PBE gives substitutional N on the S site (NS) in stannic sulfide (No. 141) (1 in 16) a total spin moment per cell of 0.998 μ_B and a maximum site-projected spin moment of 0.538 μ_B.
r2SCAN gives Ge3C2 (Cm) (remark: doubtful: it includes the strain energy of another functional's geometry) a ΔE_f of 0.82 eV per atom.
r²SCAN+SOC predicts that Pb2Pd (No. 140) has a calculated E_g of 0.00 eV. In the lab, it shows a band gap of 0 eV (a metal, no gap).
PBEsol predicts that a (11-20) slab of Zn2CaSb2 (No. 164) (6.6 Å film) has an EA of 3.65 eV.